Calculated properties

Sr2H3I (space group P-3m1); r2SCAN+rVV10; total magnetic moment per atom 0.00 μ_B/atom
tetragonal In2AlAs3(110) slab (space group I-4m2); DFT (r2SCAN); surface energy per unit area 0.85 J/m^2
monoclinic BaTe4O9 (space group C2/c); hybrid DFT (HSE06); cell volume per atom 17.5 Å3/atom; vs lab value: volume = 16.88 Å³/atom (293 K, diffraction)
hexagonal Sc3Ir2In3 (space group P-62m); r2SCAN+rVV10; ρ 9.20 g cm⁻³; energy above the convex hull of competing phases 13 meV/atom; cohesion energy 5.22 eV per atom; DOS at the Fermi level 0.59 per eV per atom
triclinic La36Mo5O66(SO6) (space group P-1); DFT (r2SCAN); ρ 6.11 g cm⁻³; energy above the convex hull of competing phases 50 meV/atom; cohesion energy 6.69 eV per atom
cubic ScW2 (space group Fd-3m); DFT (r2SCAN) (remark: +0.38 eV on another face); r2SCAN adsorption energy difference (H2O minus NH3) 0.074 eV
monoclinic Cd3TeSe2 (space group Cc); derived from HSE06, and from the study of doping limits (r2SCAN+rVV10, against HSE06's band edges); energy difference between the n-type and p-type doping limits 2.22 eV
tetragonal Pd4Au3In(114) slab (space group I4/mmm); RPBE; DFT (RPBE) adsorption energy for H* -0.21 eV
orthorhombic Fe3GaAl2 (space group Pmmm); DFT (r2SCAN); cell volume per atom 12.6 Å3/atom
tetragonal La2Rh2Au (space group P4/mbm); DFT (r2SCAN); E_f -0.78 eV per atom
tetragonal Sc2PdIn (space group P4/mmm); DFT (r2SCAN); computed band gap Eg 0.00 eV
tetragonal GaBF4 (space group I-42m); DFT (r2SCAN); computed band gap Eg 5.27 eV